DFT results

Compound, Space group, Theory, Volume [Å³/atom], measured
TiW7, Im-3m, DFT (PBEsol), 15.6, -
rhombohedral NiGe64, R-3m, r2SCAN meta-GGA, 22.6, -
MnBe16Sn7Ge8As32, P-4, r2SCAN meta-GGA, 20.9, -
trigonal LaMo2O6, P-31m, r2SCAN meta-GGA, 13.8, -
tetragonal In2SnTe, I-42d, r2SCANh, 36.2, -
orthorhombic Ti2AlB2, Cmmm, r2SCAN meta-GGA, 11.3, -
monoclinic ZrTa5C6, C2/m, r2SCAN meta-GGA, 11.4, -
tetragonal Fe7Al, I4/mmm, r2SCAN+rVV10, 11.7, -
1T-NiTe2, P-3m1, r2SCAN+rVV10, 22.7, volume 22.94 Å³/atom (diffraction)
monoclinic Rb2BaOsO6, C2/m, r2SCAN meta-GGA, 17.6, -
Ti5Si2C3 MAX phase, -, DFT (PBEsol), 12.1, -
epsilon-FeSi, -, r2SCAN+rVV10, 10.9, -
monoclinic AuSbTe, C2/m, r2SCAN+rVV10, 27.1, -
Sr16LaSc31O64, Cm, r2SCAN meta-GGA, 12.7, -
cubic Ag26ZnF27, Fm-3m, r2SCAN meta-GGA, 14.8, -
orthorhombic BaB4Se7, Pmn21, r2SCAN meta-GGA, 19.9, -
Pr2FeRuSi2, P-4m2, r2SCAN meta-GGA, 20.4, -
tetragonal Sc2Sb, P4/nmm, r2SCAN meta-GGA, 23.2, "volume 23.09 Å³/atom (293 K, diffraction)"
W2Al, I4/mmm, r2SCAN meta-GGA, 15.6, -
tetragonal GdNi2Sn2, P4/nmm, r2SCAN meta-GGA, 19.3, -
V8Ga, I4/mmm, r2SCAN meta-GGA, 13.6, -
tetragonal Zr2Au3, P4/nmm, DFT (PBEsol), 18.7, -
monoclinic Fe5Pd7, C2/m, r2SCAN meta-GGA, 14.0, -
monoclinic La4N3, C2/m, r2SCAN+rVV10, 21.2, -